HfV5Nb2Co4 (I4/mmm); r²SCAN (remark: doubtful); magnetic moment: 0.43 μB per atom
VMn2Al5 (I4/mmm), (100) facet, 9.5 Å thick film; BEEF-vdW; magnetic moment: 0.67 μB per atom
FeRh2Sn (I4/mmm), (100) surface, 4.1 Å film; r²SCAN; magnetic moment: 1.16 μB per atom
Ca5Ir3S9O3 (P-62m); vdW-DF-cx; magnetic moment: 0.00 μB per atom
Sr2NiMoO6 (Fm-3m); r2SCAN+rVV10; magnetic moment: 0.20 μB per atom
CoPt4Ni (P4/mmm), (110) surface, 7.7 Å film; HSE06; magnetic moment: 0.81 μB per atom
Mn2FeGa (Fm-3m); SOGGA; magnetic moment: 1.77 μB per atom; vs measured: Mn2FeGa (tetragonal Heusler (D0_22-type), I4/mmm): saturation moment per atom 0.1775 μB (5 K, magnetometry)
NbCo2Te3 (P21/m); HSEsol; magnetic moment: 0.49 μB per atom
MnFeB2 (I41md); SCAN+rVV10; magnetic moment: 0.97 μB per atom; vs measured: MnFeB2 (alloy, Pnma): saturation moment per atom 0.6816 μB (magnetometry)
ordered Mn2Ga0.5Al0.5 (Cmmm), (100) facet, 7.8 Å thick film; r²SCAN (remark: doubtful); magnetic moment: 0.00 μB per atom
Sc6IrO12 (R-3); r2SCAN+D3(BJ); magnetic moment: 0.16 μB per atom
Fe2Si (P4/mmm); BEEF-vdW; magnetic moment: 0.75 μB per atom
Ba2FeBiO6 (Fm-3m), (110) surface, 8.7 Å film; HSE06 (remark: not the ground state); magnetic moment: 0.37 μB per atom
VCrMnSi (F-43m), (110) facet, 4.0 Å thick film; GGA-PBEsol (remark: doubtful); magnetic moment: 0.64 μB per atom
L12 Ni3Al; HSEsol; magnetic moment: 0.30 μB per atom; vs measured: saturation moment per atom 0.0575 μB (L12)
ordered Ba1.5Sr0.5VO4 (Amm2); r²SCAN; magnetic moment: 0.14 μB per atom
VMo, film, in (001) orientation,, ~12 Å slab cut parallel to {100} of the cubic parent structure, with Cr occupying the outermost Mo sites; SOGGA (remark: doubtful); magnetic moment: 0.38 μB per atom
NbFe4Pt5 (P4/mmm), (110) facet, 7.7 Å thick film; GGA-PBEsol; magnetic moment: 1.30 μB per atom
Fe2Ga3 (P-3m1), (0001) facet, 9.8 Å thick film; HSE06; magnetic moment: 1.20 μB per atom
V3Ru2Fe2 (R-3m), (0001) facet, 5.9 Å thick film; r²SCAN (remark: doubtful); magnetic moment: 0.33 μB per atom
rhombohedral DyOF, (0001) facet, 6.3 Å thick film; GGA-PBEsol; magnetic moment: 1.67 μB per atom
WFePt2 (I4/mmm), (100) facet, 7.5 Å thick film; LDA; magnetic moment: 0.53 μB per atom
FeNiGe (P63/mmc), (11-20) surface, 8.0 Å film; GGA-PBEsol (remark: not the ground state); magnetic moment: 0.85 μB per atom
MnCu4In (P63mc); r²SCAN; magnetic moment: 0.73 μB per atom